{"compound": "Sr2SnH8", "space_group": "C2/m", "system": "-1% biaxial strain in the (001) plane", "method": "DD-r2SCANH", "calculated band gap [eV]": 4.13}
{"compound": "Tl2TaSBr5", "space_group": "No. 107", "method": "GW (G₀W₀@r2SCAN)", "calculated band gap [eV]": 3.34}
{"compound": "elemental nitrogen (N)", "space_group": "No. 12", "system": "at 0.5 GPa", "method": "HSE06+D3", "calculated band gap [eV]": 9.40, "observed": "N2 (Pa-3): optical gap = 8.5 eV (film, 6 K, VUV absorption)"}
{"compound": "ZnMg5Se4Te2", "space_group": "No. 156", "method": "LC-ωPBE", "calculated band gap [eV]": 6.48}
{"compound": "C28H24N2O4S4", "space_group": "No. 2", "system": "at 1 GPa", "method": "r2SCAN+D3(BJ)", "calculated band gap [eV]": 1.11}
{"compound": "Pb5STe4", "space_group": "No. 166", "method": "HSE06", "calculated band gap [eV]": 1.05}
{"compound": "ScAlGe", "space_group": "No. 63", "method": "MS1", "calculated band gap [eV]": 0.00}
{"compound": "Co4PtRh3", "space_group": "No. 160", "system": "at 10 GPa", "method": "PBEsol", "calculated band gap [eV]": 0.00}
{"compound": "MgAgInSe2S", "space_group": "No. 1", "system": "P1 order with 56% unlike pairs", "method": "HSE12s", "calculated band gap [eV]": 1.57}
{"compound": "C5H3I2N", "space_group": "No. 42", "system": "at 3 GPa", "method": "HSE06+D3", "calculated band gap [eV]": 3.64}
{"compound": "Ca2IrO4", "space_group": "No. 139", "method": "LAK", "calculated band gap [eV]": 0.00}
{"compound": "NbZrAl4", "space_group": "No. 216", "method": "PBEsol+DMFT", "calculated band gap [eV]": 0.00}